First-principles data

PET-MAD-S 1.6 (machine-learned potential) run on TiZrN2 in P4/mmm finished: lowest zone-centre optic mode frequency (negative when imaginary) = 197.5 1/cm
optB88-vdW run on AuPF4 in Cmmm, no. 65 (remark: doubtful: it relaxed to a cell whose proportions differ from the given one's by over 8%) finished: atomic volume = 16.2 A^3/atom
GGA-PBEsol run on Ta3C2 in P63/mmc finished: ΔH_f = -0.39 eV atom⁻¹
MACE-MPA-0 (machine-learned potential) run on MgCuZn2O4 in Cm, no. 8 (remark: without LO-TO splitting) finished: ω_max(Γ) = 507 1/cm
GGA-PBE run on calcium disilicide (CaSi2) in P-3m1, no. 164, at the lattice parameters of BaSi2 (remark: doubtful: differences from other cells or methods may come from unequal k-meshes, smearings or other settings; without LO-TO splitting) finished: ω_max(Γ) = 345 1/cm; vs measured: unstrained CaSi2 (layered Zintl phase, R-3m): highest zone-centre phonon = 415 cm⁻¹ (powder, Raman spectroscopy)
r²SCAN run on Hf3WO8 in P-4m2, no. 115 finished: volumetric mass density = 10.98 g/cm³, average nearest-neighbor distance = 2.056 Å, a = 3.556 Å, lattice parameter c = 10.13 Å, W-site bond length averaged over the 4 nearest neighbours = 2.036 Å
PET-OMat-S (machine-learned potential) run on FeNiSi4 in R-3m, no. 166 finished: atomic volume = 13.1 A^3/atom
GGA-PBE run on InAlN2 in Pna21 finished: volumetric mass density = 5.402 g/cm³, average nearest-neighbor distance = 1.972 Å, a = 5.763 Å, cell parameter along the b axis = 6.695 Å, lattice parameter c = 5.411 Å, closest interatomic contact involving indium = 2.165 Å
GW (G0W0 from LDA) run on cubic gallium nitride finished: computed band-gap energy = 3.07 eV; vs measured: band gap = 3.27 eV (zinc-blende, approximate value)
GGA-PBE run on MnCoFe6 in Pmm2, no. 25, under an applied pressure of 8 GPa finished: atomic volume = 10.0 A^3/atom
GW (G0W0 from PBE) run on hexagonal tungsten(VI) oxide in P6/mmm, no. 191 finished: computed direct band gap = 1.842 eV; vs measured: WO3 (P21/c): smallest direct gap = 3.5 eV (direct optical gap, photoelectrochemical)
MACE-MPA-0 (machine-learned potential) run on La3FeAl2O9 in Cmmm, no. 65 finished: bulk modulus = 180 GPa
GGA-PBE run on Sn3CO8 in C2 finished: computed band-gap energy = 1.14 eV
AM05 run on CdMnS2 in Cm, no. 8 finished: atomic volume = 22.6 A^3/atom
PBEsol+D3(BJ) run on InAu3Se2 in Pmma, no. 51 (remark: doubtful: the average over energy may be far from the value at the Fermi level itself, and can even change the other way) finished: N(E) within ~0.4 eV of E_F = 0.275 states/eV per atom
PBE+D3(BJ) run on WMoTe4 in Pmn21, no. 31, +1% equibiaxial strain in (001) finished: computed band-gap energy = 0.00 eV